Simulation summary

Task: estimate the AM05 result for Co4N [Pm-3m] (-1.5% biaxial strain in the (111) plane).
Answer: volume 9.7 Å³/atom

Task: estimate the DFT-r2SCAN result for K4GaB3C4 [Imm2, no. 44].
Answer: volume 13.1 Å³/atom

Task: estimate the DFT-r2SCAN result for ZnCu3 [Fm-3m].
Answer: volume 11.9 Å³/atom

Q: What does DFT-HSE06 give for Zn2Ga2Sn2Sb5As [C2, no. 5]?
A: The volume is 29.8 Å³/atom.

Task: estimate the DFT-PBEsol result for β-elemental tin [I4_1/amd, no. 141].
Answer: volume 26.9 Å³/atom
Measurements on it find a volume of 27.06 Å³/atom (298 K, diffraction).

Q: What does HISS give for LaRhGa3 [Fmm2, no. 42]?
A: The volume is 19.7 Å³/atom.

Q: What does DFT-r2SCAN give for SrPtBi2 [Cmmm, no. 65]?
A: The volume is 29.9 Å³/atom.

Task: estimate the r²SCAN+SOC result for Ba4SnSiS8 [Pm, no. 6].
Answer: volume 28.7 Å³/atom

Task: estimate the DFT (LDA) result for chalcopyrite silver selenogallate.
Answer: volume 23.6 Å³/atom
Measurements on it find a volume of 24.42 Å³/atom (diffraction).

Q: What does DFT-PBEsol give for KLaO2 [P6_3/mmc, no. 194]?
A: The volume is 18.3 Å³/atom.
When KLaO2 (R-3m) is measured, the volume is 18.49 Å³/atom (diffraction).

Task: estimate the MACE-MPA-0 (machine-learned potential) result for NaICl2 [C2/c, no. 15] (biaxially strained by +1% in the (001) plane).
Answer: volume 34.0 Å³/atom

Q: What does SevenNet-0 (machine-learned potential) give for ZnGaAlS3O [P1, no. 1]?
A: The volume is 19.4 Å³/atom.

Q: What does TPSS give for HfZrMoPd [P4mm, no. 99]?
A: The volume is 18.2 Å³/atom.

Task: estimate the HSE03 result for PbMg5Se6 [C2/m, no. 12].
Answer: volume 22.1 Å³/atom

Task: estimate the LC-ωPBE result for RbCu2VS4 [Ama2, no. 40].
Answer: volume 23.0 Å³/atom
As measured, it has a volume of 22.71 Å³/atom (293 K, diffraction).

Q: What does rVV10 give for TeSe3O8 [Ama2, no. 40] (-2% axial strain in the [010] direction)?
A: The volume is 15.4 Å³/atom.